DFT results

graphite (carbon) (P6$_3$/mmc, hexagonal) (at 8 GPa) was studied in LDA, where its V/N equals 8 A^3/atom. When C (P63/mmc) at ambient pressure is measured, the volume is 8.82 Å³/atom (diffraction).
GaAlAs$_2$ (P3m1, trigonal) (at 4 GPa) was studied in PET-OMat-S+D3(BJ) (machine-learned potential), where its V/N equals 22 A^3/atom.
Hg$_2$ZnSe$_3$ (P3m1, trigonal) was studied in Stillinger-Weber (force field), where its V/N equals 26 A^3/atom.
Nb$_2$W$_2$C$_3$ (I4/mmm, tetragonal) was studied in PBEsol, where its V/N equals 12 A^3/atom.